{"formula": "Mo8 Nb1", "sg": "I4/mmm", "case": "(001) biaxial strain, ε = +1%", "xc": "HSE06 hybrid DFT", "calculated band gap Eg [eV]": 0.00}
{"formula": "O1 Sn1", "sg": "Cmce", "case": "at 2 gigapascals", "xc": "HSE06+D3", "calculated band gap Eg [eV]": 1.83, "experimental value": "O1 Sn1 (P4/nmm) at ambient pressure: band gap 0.7 eV (indirect, optical absorption)"}
{"formula": "InCrFBrCl", "sg": "Pmm2", "case": "spins alternating (001) planes", "xc": "r2SCAN meta-GGA", "calculated band gap Eg [eV]": 0.00}
{"formula": "C26H16", "sg": "P-1", "case": "at 1 gigapascals", "xc": "rVV10", "remark": "doubtful: the cell isn't fully relaxed", "calculated band gap Eg [eV]": 0.00, "experimental value": "C26H16 (P-1) at ambient pressure: optical gap 1.4 eV (lowest singlet exciton)"}
{"formula": "Ge5 N8 Si1", "sg": "Pm", "case": "under +1.8% shear between [001] and [010]", "xc": "GW (G0W0 from r2SCAN)", "calculated band gap Eg [eV]": 4.63}
{"formula": "double perovskite Ba2YSbO6", "sg": "Fm-3m", "case": "+6.75% shear strain between [110] and [001]", "xc": "GGA-PBEsol", "calculated band gap Eg [eV]": 3.92}
{"formula": "Co3 Rh1", "sg": "Imm2", "xc": "DFT-LDA", "calculated band gap Eg [eV]": 0.00}
{"formula": "HfCoGe", "sg": "Pnma", "case": "+1.5% uniaxial strain along [010]", "xc": "r2SCAN meta-GGA", "calculated band gap Eg [eV]": 0.00}
{"formula": "Hf1 O8 W2", "sg": "P-3m1", "case": "(0001) biaxial strain, ε = +2%", "xc": "LMBJ", "calculated band gap Eg [eV]": 4.95}
{"formula": "Ba3 Ni2 O6", "sg": "I4/mmm", "xc": "HSE06 hybrid DFT", "calculated band gap Eg [eV]": 0.00}
{"formula": "Au2 F12 Mg1", "sg": "P-4m2", "xc": "SG4", "calculated band gap Eg [eV]": 1.59}
{"formula": "alpha-Y2Si2O7", "case": "-1% uniaxial deformation along [001]", "xc": "B3PW91", "calculated band gap Eg [eV]": 6.84}
{"formula": "Hf1 Se2 Te2 Zr1", "sg": "P-3m1", "case": "with the lattice vectors of HfTiSe2Te2", "xc": "DFT-LDA", "calculated band gap Eg [eV]": 0.00}
{"formula": "Ba1 Hg1 I2 O2 Pb1", "sg": "Cm", "xc": "evGW@r2SCAN", "calculated band gap Eg [eV]": 4.16}
{"formula": "Ca2 Ir4 Sn3 Zn1", "sg": "P-4m2", "xc": "GGA-PBEsol", "calculated band gap Eg [eV]": 0.00}
{"formula": "LiPd2Sb", "sg": "Fm-3m", "case": "on the lattice of YPd2Sb", "xc": "HSE06 hybrid DFT", "calculated band gap Eg [eV]": 0.00}
{"formula": "Mg1 Ni1 O6 Sn2", "sg": "R3", "case": "spin-paired calculation", "xc": "MS2", "calculated band gap Eg [eV]": 0.00}
{"formula": "In1 Mg2 O6 Sb1", "sg": "R3", "xc": "HSE06 hybrid DFT", "calculated band gap Eg [eV]": 4.10}
{"formula": "Fe6 Si1", "sg": "R-3m", "case": "spin-paired calculation", "xc": "r2SCAN meta-GGA", "calculated band gap Eg [eV]": 0.00}
{"formula": "Li14 N6 O3 P2", "sg": "P-3", "case": "(0001) biaxial strain, ε = -2.4%", "xc": "GGA-PBEsol", "calculated band gap Eg [eV]": 3.89}
{"formula": "Cu3 Pt1", "sg": "P4/nmm", "case": "+2.4% (001) biaxial strain, out-of-plane dimension fixed", "xc": "DFT-LDA", "calculated band gap Eg [eV]": 0.00, "experimental value": "unstrained Cu3 Pt1 (disordered fcc (A1), Fm-3m): band gap 0 eV (metallic, no gap)"}
{"formula": "Cd1 Hg3 S1 Te3", "sg": "Amm2", "xc": "HSEsol", "calculated band gap Eg [eV]": 0.00}
{"formula": "K2 Nb1 O6 Ta1", "sg": "Cm", "case": "+2% uniaxial deformation along [001]", "xc": "HSE06 hybrid DFT", "calculated band gap Eg [eV]": 3.33, "experimental value": "unstrained KTa0.5Nb0.5O3 (alloy): band gap 3.6 eV"}
{"formula": "Mo3 Ta1 V2", "sg": "I4/mmm", "case": "with the lattice vectors of TaNb2Mo3", "xc": "HSE06 hybrid DFT", "calculated band gap Eg [eV]": 0.00}
{"formula": "Ag2 Bi2 O4 Se2 Zr1", "sg": "I4/mmm", "case": "(001) biaxial strain, ε = +0.75%", "xc": "HSE06 hybrid DFT", "calculated band gap Eg [eV]": 1.32}
{"formula": "Re1 S8 W3", "sg": "P-6m2", "case": "+1.5% (0001) biaxial strain, out-of-plane dimension fixed", "xc": "GFN1-xTB (tight binding)", "remark": "doubtful: it relaxed to a cell whose proportions differ from the given one's by over 8%", "calculated band gap Eg [eV]": 0.00}
{"formula": "AgAu3Bi4O8", "sg": "Imm2", "xc": "GGA-PBEsol", "calculated band gap Eg [eV]": 0.97}
{"formula": "Au1 C1 N1 O1", "sg": "Pm", "xc": "r2SCAN50", "calculated band gap Eg [eV]": 3.84}
{"formula": "Li1 Nb2 O12 Sr4 Ta1", "sg": "I4/mmm", "xc": "HSE06 hybrid DFT", "calculated band gap Eg [eV]": 4.05}
{"formula": "Cu4 La3 Pd4", "sg": "Immm", "case": "+1.5% uniaxial deformation along [100], cell otherwise fixed", "xc": "GGA-PBEsol", "calculated band gap Eg [eV]": 0.00}
{"formula": "C16H4Cl4N4", "sg": "P-1", "case": "at 0.5 gigapascals", "xc": "HSE12s", "calculated band gap Eg [eV]": 2.27}
{"formula": "Po1 Se2", "sg": "R-3m", "case": "+1% uniaxial deformation along [1-100]", "xc": "HSE06 hybrid DFT", "calculated band gap Eg [eV]": 0.79}